DFT results

According to PBEsol, monoclinic Ir3Ni7 intermetallic (space group C2/m, No. 12) has a frequency of the lowest Γ-point optical mode (negative values denote imaginary frequencies) of 94.81 cm-1.
According to PET-OMat-S (machine-learned potential), a neutral Cu vacancy (next to 4 As, 2 Cu and 8 Pd) in Pd4Cu3As (space group I4/mmm) (32-atom cell, from the pure elements) has an E_f of 0.3 eV.
According to r2SCAN+D3(BJ), sulphotsumoite (Bi3STe2) has an a of 4.322 Å and a c of 23.85 Å. Measurements on it find a = 4.316, c = 23.43 Å (X-ray diffraction).
At the HSEsol level, tetragonal RuNi4Al5 intermetallic (space group P4/m, No. 83) shows a DOS within ~0.4 eV of EF of 0.335 states/eV per atom.
At the r²SCAN level, a film, in (110) orientation, of MgZrZn2 intermetallic (around 9 angstroms thick, outermost magnesium swapped out for lithium) shows a workfunction of 3.8 eV.
At the PET-MAD-S 1.6 (machine-learned potential) level, tetragonal MgIrZn2 intermetallic (space group I-4m2, No. 119) shows a frequency of the lowest Γ-point optical mode (negative values denote imaginary frequencies) of 122.4 cm-1.
At the r2SCAN+SOC level, Sn3Si7 (space group Imm2) shows a DOS within ~0.4 eV of EF of 0.083 states/eV per atom.
At the PBEsol level, Hg substituting for Zn (site 1 of 3) in Sr2PdAg3Zn4 (space group P-4m2) (12.5% Hg) shows a DOS within ~0.4 eV of EF of 0.457 states/eV per atom.
According to MACE-MPA-0 (machine-learned potential), Mg2SiGeO6 (space group C2/m) has an incompressibility of 183 GPa.
According to PBEsol, the neutral point defect Sc_Pt (next to 1 Al, 5 Ga and 3 Sc) in monoclinic Sc2Pt2Ga3Al intermetallic (space group Cm, No. 8) (supercell of 32 atoms) has a DOS within ~0.4 eV of EF of 0.450 states/eV per atom.
According to MACE-MPA-0+D3(BJ) (machine-learned potential), the neutral point defect Zr_Sn (site 1 of 2) in trigonal Zr2TiSn2Se10 (zirconium titanium tin selenide) (space group P3m1, No. 156) (45-site supercell, all Δμ = 0 relative to the elemental phases) has an E_f of -2.3 eV.
According to PBEsol, the neutral point defect V_Si (9-fold site) in hexagonal HfRh6Si4 (hafnium rhodium silicide) (space group P-6m2, No. 187) (supercell of 33 atoms) has a DOS within ~0.4 eV of EF of 0.465 states/eV per atom.
At the PBEsol level, the point defect Si_In in CsCl-type InRh (space group Pm-3m, No. 221) (site fraction 1/16) shows a DOS within ~0.4 eV of EF of 0.532 states/eV per atom.
At the r2SCAN+SOC level, monoclinic TaMo10 intermetallic (space group C2/m, No. 12) shows a DOS within ~0.4 eV of EF of 0.543 states/eV per atom.
At the PBEsol level, the (10-10) face of hexagonal FeB4 (iron tetraboride) (space group P63/mmc, No. 194) (slab thickness = 7.4 Å) shows a magnetic moment per atom of 0.1 μB/atom.
According to PBEsol, hexagonal CrCoGe (chromium cobalt germanide) (space group P63/mmc, No. 194) has a DOS within ~0.4 eV of EF of 1.056 states/eV per atom, a spin polarisation of the electronic states near the Fermi level of 26.86 % and a highest spin magnetic moment among all atomic sites of 1.644 μB.
At the HISS level, the neutral point defect V_Sc (site 2 of 2) in monoclinic YSc4In3N8 (yttrium scandium indium nitride) (space group P2/m, No. 10) (supercell of 32 atoms) shows a calculated largest spacing between adjacent energy levels near the Fermi level of 1.568 eV, a calculated energy gap between occupied and unoccupied states of 0.000 eV and a highest spin magnetic moment among all atomic sites of 0.617 μB.
At the revPBE0 level, the neutral point defect V_Se (next to 2 Cd and 2 Zn) in monoclinic Cd3HgZn2Se6 (cadmium mercury zinc selenide) (space group Cm, No. 8) (supercell of 36 atoms) (remark: doubtful: the step to a band edge, which was taken from another method's bands, may not hold here) shows a calculated largest spacing between adjacent energy levels near the Fermi level of 2.555 eV and a calculated energy gap between occupied and unoccupied states of 2.555 eV.
At the HSE06 level, the (100) face of tetragonal Ti5AlPb2 intermetallic (space group I4/mcm, No. 140) (slab thickness = 10.6 Å) shows a calculated bandgap energy of 0.0 eV.
According to PBEsol, the (100) face of tetragonal PtAuCuIn intermetallic (space group I-4m2, No. 119) (slab thickness = 9.9 Å) has a workfunction of 4.6 eV.
According to PBEsol, the point defect Eu_Ba in tetragonal Ba3Au4Al4 intermetallic (space group I-42m, No. 121) (site fraction 1/9) has a DOS within ~0.4 eV of EF of 0.794 states/eV per atom, a spin polarisation of the electronic states near the Fermi level of 19.98 %, a net spin magnetisation per cell of 7.519 μB and a highest spin magnetic moment among all atomic sites of 6.862 μB.
According to PBEsol, the (110) face of tetragonal Co2AlSi (cobalt aluminum silicide) (space group P4/mmm, No. 123) (slab thickness = 7.6 Å) has a workfunction of 5.0 eV.
According to r²SCAN, the point defect I_Se (3-fold site) in cubic Rh4InSe8 (rhodium indium selenide) (space group F-43m, No. 216) (12.5% I substitution) has an a of 10.68 Å, an average distance from the impurity site to the 3 nearest atoms of 2.655 Å and a relative change in mean atomic volume of 2.069 %.
According to MS1, rhombohedral BaPd2Ge (barium palladium germanide) (space group R-3m, No. 166) has a DOS within ~0.2 eV of EF of 0.564 states/eV per atom and an average Fermi velocity of 5.853 10⁵ m/s.
At the LDA level, the (001) face of tetragonal CaRu4Sn6 intermetallic (space group I-42m, No. 121) (slab thickness = 9.8 Å) shows a workfunction of 4.6 eV.
According to rev-vdW-DF2, the point defect Al_Ge in tetragonal Hf2Ge (hafnium germanide) (space group I4/mcm, No. 140) (site fraction 1/8) has a DOS within ~0.4 eV of EF of 0.515 states/eV per atom.
At the vdW-DF-cx level, the neutral point defect V_Sn (site 2 of 2) in trigonal TiSnS4 (titanium tin sulfide) (space group P3m1, No. 156) (36-site supercell, all Δμ = 0 relative to the elemental phases) (remark: doubtful: it includes the strain energy of another functional's geometry) shows an E_f of 5.3 eV.
According to GFN1-xTB (tight binding), the neutral point defect V_Si (site 5 of 5) in monoclinic CSi5 (space group P2/m, No. 10) (supercell of 48 atoms) has a DOS within ~0.4 eV of EF of 0.190 states/eV per atom.
According to PET-OMat-S (machine-learned potential), tetragonal Ni3AgAl2 intermetallic (space group P4/mmm, No. 123) has an atomic volume of 13 Å3/atom.
At the PBEsol level, the neutral point defect Li_i in cubic Li2CaGe (lithium calcium germanide) (space group Fm-3m, No. 225) (supercell of 64 atoms) shows a DOS within ~0.4 eV of EF of 0.183 states/eV per atom.
At the r²SCAN level, triclinic Hg2MgSSeTe (space group P1, No. 1) shows an incompressibility of 47 GPa.
According to HSE06, a film, in (10-11) orientation, of Ba2Sr7 intermetallic (film thickness ~10 Å, {811}-oriented with respect to the parent cubic axes, Eu in place of the outermost Sr) has a magnetic moment per atom of 0.9 μB/atom.